We ran HSE06 on MgHfN₂ in P3m1 and found that its atomic volume is 12.4 Å³/atom.

When L10 NiMn is calculated with HSE06, the D(E) averaged from about 0.4 eV below to about 0.4 eV above EF is 0.136 states/eV per atom, the near-EF spin polarization is 92.75 % and the largest on-site spin moment is 3.989 Bohr magnetons.

We ran r²SCAN on B incorporated on the C sublattice (4-fold site) in GeSi₃C₃Sn in Amm2 (1/12 substitution) and found that its D(E) averaged from about 0.4 eV below to about 0.4 eV above EF is 0.060 states/eV per atom.

When a neutral Bi vacancy defect in a sheet of ZnBi₂F₁₂ (30-atom supercell, referenced to the pure elements) is calculated with LDA (remark: doubtful: it includes the strain energy of another functional's geometry), the E_form is 12.99 eV.

We ran PBEsol+DMFT on Ti₃VTe₈ in R-3m and found that its maximum dynamically screened moment of a d shell in the paramagnetic state is 1.732 Bohr magnetons and its largest unscreened (instantaneous) d-shell local moment is 2.414 Bohr magnetons.

When the (010) surface of Sc3As2 in Pnma (7.7 Å film) is calculated with PBEsol, the D(E) averaged from about 0.2 eV below to about 0.2 eV above EF is 0.971 states/eV per atom.

We ran HSE06 on Ca₂Zn₃ in Immm and found that its calculated energy gap is 0.00 eV.

We ran PBEsol on Sc₂Zr₂Ag in I4/mmm and found that its D(E) averaged from about 0.2 eV below to about 0.2 eV above EF is 1.183 states/eV per atom, its isotropic shear modulus μ (Hill approximation) is 33.73 GPa, its Young's modulus E in the Hill approximation is 89.41 GPa, its C11 is 139.4 GPa, its C12 is 43.06 GPa and its C13 is 72.94 GPa.

When a 2D form of SbTeCl in P3m1 (1L) is calculated with PBEsol+D3(BJ), the calculated minimum direct band gap is 1.949 eV.

When a neutral Pt vacancy defect in Hf₄FePt in P4/mcc (24-atom supercell, referenced to the pure elements) is calculated with vdW-DF2 (remark: doubtful: it includes the strain energy of another functional's geometry), the E_form is 2.49 eV.

When Mg substituting for Li in LiO8 in P-1 (1 in 4) is calculated with rVV10 (remark: doubtful: a missing or small moment may come from starting with too little spin, or none), the a-axis length is 4.127 angstrom, the b is 4.971 angstrom, the cell length c is 4.933 angstrom, the mean dopant–neighbour distance over the 6 closest atoms is 2.090 angstrom and the volume change per atom is -0.517 %.

We ran LDA on a neutral Sc vacancy defect in ScBi₃O₆ in P2₁/c (40-atom supercell, referenced to the pure elements) (remark: doubtful: it includes the strain energy of another functional's geometry) and found that its E_form is 11.18 eV.

We ran LDA on Pb incorporated on the Sn sublattice (next to 2 Ge and 2 Sn) in SnGe₃ in P-1 (1/8 substitution) and found that its D(E) averaged from about 0.4 eV below to about 0.4 eV above EF is 0.101 states/eV per atom.

We ran HSE06 on a neutral B interstitial defect in Ba₂CuN₂ in I4/mmm (25 atoms per supercell) and found that its D(E) averaged from about 0.4 eV below to about 0.4 eV above EF is 0.319 states/eV per atom.

We ran PBEsol on the (100) surface of V5Ge in Cmmm (4.1 Å film) and found that its D(E) averaged from about 0.2 eV below to about 0.2 eV above EF is 1.224 states/eV per atom.

When Fe incorporated on the In sublattice (6-fold site) in Pt₂In₃ in P-3m1 (x_Fe = 5.56%) is calculated with HSE06, the D(E) averaged from about 0.4 eV below to about 0.4 eV above EF is 0.228 states/eV per atom, the near-EF spin polarization is -12.15 %, the net μ_spin per cell is 3.731 Bohr magnetons and the largest on-site spin moment is 3.582 Bohr magnetons.

We ran r²SCAN+rVV10 on Cu incorporated on the Sn sublattice (site 1 of 2) in PbSn₃Te₄ in Cmmm (1/12 substitution) (remark: doubtful: it includes the strain energy of another functional's geometry) and found that its ΔE_sub is 0.90 eV.

We ran PBEsol on TaVCuPtPd₁₂ in Immm and found that its D(E) averaged from about 0.4 eV below to about 0.4 eV above EF is 0.896 states/eV per atom, its isotropic shear modulus μ (Hill approximation) is 78.50 GPa, its Young's modulus E in the Hill approximation is 210.1 GPa, its maximum zone-centre vibrational frequency of the computational cell is 226.1 cm^-1, its V₂CuPtPd₁₂–Ta₂CuPtPd₁₂ mixing energy (I4/mmm endmembers as reference) is 2.059 meV per atom and its VRH Poisson's ratio is 0.338.

When the Mo₃MnGa₂C₂ (11-20) surface in P3m1 (7.5 Å thick film) is calculated with r²SCAN, the work function Φ is 4.08 eV.

We ran HSE06 on a neutral Ge vacancy (next to 4 Pt) in Ti4Pt3NiGe4 in Amm2 (24-atom cell) and found that its calculated max. energy gap near EF is 0.436 eV and its calculated gap between the highest occupied and lowest unoccupied levels is 0.131 eV.

We ran r²SCAN+SOC on Ta₃Nb₅P₈ in Amm2 and found that its calculated gap between the highest occupied and lowest unoccupied levels is 0.000 eV.

When the stannous sulfide (0 0 1) surface in P4/nmm (23.0 Å thick film) is calculated with HSE06, the VBM depth below vacuum is 4.40 eV. In experiments on SnS (Pnma), the ionisation energy is 4.71 eV (single crystal, 300 K, XPS).

We ran HSE06 on Ga incorporated on the In sublattice (8-fold site) in Ca₃Zn₈In₃ in C2/m (1/6 substitution) and found that its D(E) averaged from about 0.4 eV below to about 0.4 eV above EF is 0.318 states/eV per atom.

When Fe2B in I4/mcm is calculated with OFR2, the D(E) averaged from about 0.4 eV below to about 0.4 eV above EF is 0.683 states/eV per atom, the near-EF spin polarization is -16.42 % and the largest on-site spin moment is 1.960 Bohr magnetons. Measurements on it find an ordered moment of 1.9 μB (tetragonal CuAl2-type, for Fe).

When Cs₂PbCl₂Br₂ in I4/mmm is calculated with PBEsol, the bulk modulus K is 17 GPa.

When Li₅PbNb₂O₈ in P2 (closely spaced impurity pair) is calculated with r²SCAN, the a-axis length is 6.467 angstrom, the b is 6.084 angstrom and the cell length c is 9.206 angstrom.

We ran PBEsol on As incorporated on the Sn sublattice in Ag₂La₄HgSn in Pmmm (1/4 substitution) and found that its ΔE_sub is -0.89 eV.

We ran HSE06 on the (10-10) surface of Y6GaSn2 in P-62m (21.3 Å film) and found that its work function Φ is 2.88 eV.

When the calcium dioxide (0 1 0) surface in C2/c (5.3 Å thick film) is calculated with r²SCAN, the surface energy σ is 1.51 J m-2.

When a thin film exposing the (100) face of CsRbCaCl₄ (approximately 8 Å thick, with Ba on the outermost Ca sites) is calculated with HSE06, the calculated minimum direct band gap is 5.650 eV.

When neutral Ge on the Si site (site 2 of 2) in SnSi₃C₂Ge₂ in Fmm2 (32-atom supercell, referenced to the pure elements) is calculated with r²SCAN (remark: doubtful: the cells may differ in a second way, such as a distortion that only some of them made, so their differences needn't come from the stated change), the E_form is 0.03 eV.

When Sr4MgZn3 in Pmm2 is calculated with PBEsol, the D(E) averaged from about 0.4 eV below to about 0.4 eV above EF is 0.915 states/eV per atom.